According to r2SCAN, Cu₂CdSiS₂Se₂ in No. 5 (under +0.75% shear between [100] and [010]) has a directionally averaged hole effective mass (harmonic mean) of 0.457 m_0, an energy difference ΔE with respect to the unstrained lattice of 0.145 meV atom⁻¹ and a tangential stress of 0.300 GPa.

At the r2SCAN level, YScTl₂Se₄ in No. 10 (remark: doubtful) shows a CBM effective mass of 0.86 m_0.

According to HLE16, BaBiCuSe₃ in No. 63 (using the BaBiCuTe₃ cell parameters) has a calculated Eg^dir of 1.093 eV.

At the RPA@PBEsol level, Fe₂AlB₂ in No. 65 (remark: doubtful: it includes the strain energy of another functional's geometry) shows a formation energy per atom of -0.29 eV/atom.

At the MEAM (force field) level, V₇Ni in No. 229 shows a VRH shear modulus G of 64.60 GPa, a polycrystalline Young's modulus (Hill) of 172.2 GPa, a C11 of 235.4 GPa, a C12 of 140.4 GPa, a C44 of 79.42 GPa and a Hill-averaged Poisson ratio of 0.333.

At the MACE-MPA-0 (machine-learned potential) level, RbIrAsO₆ in No. 149 shows a formation energy per atom of -1.26 eV/atom.

According to r2SCAN-L, Pb₇Sn₂ in No. 162 (remark: doubtful) has an average DOS within approximately ±0.2 eV of the Fermi level of 0.443 states/eV per atom.

At the PET-OMat-S (machine-learned potential) level, TaMnNiRh in No. 119 shows a formation energy per atom of -0.30 eV/atom.

At the r2SCAN+rVV10 level, Sc₄SSeTe₄ in No. 160 shows a formation energy per atom of -1.58 eV/atom.

At the PBEsol level, SrNiPb₂ in No. 63 shows a calculated band gap Eg of 0.00 eV.

At the r2SCAN level, ScPdGa in No. 187 shows a polycrystalline longitudinal elastic wave velocity vl of 4.844 km/s, a transverse elastic wave velocity in the polycrystal of 2.418 km/s and an elastic Debye temperature θD of 311.7 K.

At the MACE-MPA-0+D3(BJ) (machine-learned potential) level, W₃Se₃S₂Te in No. 8 (under +4.5% shear between [100] and [010]) shows an energy difference ΔE with respect to the unstrained lattice of 9.827 meV atom⁻¹ and a tangential stress of 3.464 GPa.

According to r2SCAN, Y4Zn3In in R-3m (+2% biaxial strain in the (11-20) plane) has an average volume per atom of 24.3 A^3/atom.

In experiments on unstrained In0.5Ga0.5P (alloy, F-43m), the band gap is 1.9 eV (295 K). At the PBEsol level, ordered In₀.₅Ga₀.₅P in No. 156 (ε_biax = -4.5% in the (0001) plane) shows a calculated Eg^dir of 0.597 eV.

At the HSE06 level, Si₂H₇NS in No. 9 shows a calculated band gap Eg of 3.97 eV.

At the PBEsol level, Fr2SnH6 in P-3m1 shows a directionally averaged hole effective mass (harmonic mean) of 0.766 m_0, a VRH shear modulus G of 10.86 GPa, a polycrystalline Young's modulus (Hill) of 26.97 GPa, a C11 of 39.28 GPa and a C12 of 13.45 GPa.

At the PBEsol level, CoNiAu₂Sn₈ in No. 47 shows an average volume per atom of 22.1 A^3/atom.

At the HSE06 level, Ca₂CdO₃ in No. 12 shows a formation energy per atom of -2.39 eV/atom.

According to BLYP, ordered W₀.₂₅Mo₀.₇₅ in No. 10 (+1.5% strain applied along the [001] axis) has an average DOS within approximately ±0.2 eV of the Fermi level of 0.633 states/eV per atom and an average Fermi velocity of 6.936 10⁵ m/s.

According to vdW-DF3-opt2, CCl₂Se₄ in No. 33 (remark: doubtful: it relaxed to a cell whose proportions differ from the given one's by over 8%) has an average volume per atom of 24.7 A^3/atom.

According to r2SCAN, Ga7P2N4Sb in R3m has an average DOS within approximately ±0.4 eV of the Fermi level of 0.110 states/eV per atom.

At the GLLB-SC level, RbKOsO₂F₄ in No. 8 (external pressure of 16 GPa) shows a calculated band gap Eg of 2.64 eV.

According to PBEsol, AgFeClBr₃ in No. 1 (remark: doubtful) has a CBM effective mass of 4.69 m_0.

At the r2SCAN level, mixed-valence perovskite CsAuBr₃ (ε_biax = -0.8% in the (001) plane) shows an average volume per atom of 34.4 A^3/atom.